Calculated properties

* SrVCoP2 in I-4m2, (100) surface, 5.7 Å film: r²SCAN net moment 0.41 μB/atom
* VO2 in P-1, (010) surface, 10.0 Å film: HSE (remark: doubtful) calculated band gap 1.73 eV; vs measured: bulk VO2 (P-1): band gap 0.6 eV (infrared micro-reflectance and micro-ellipsometry)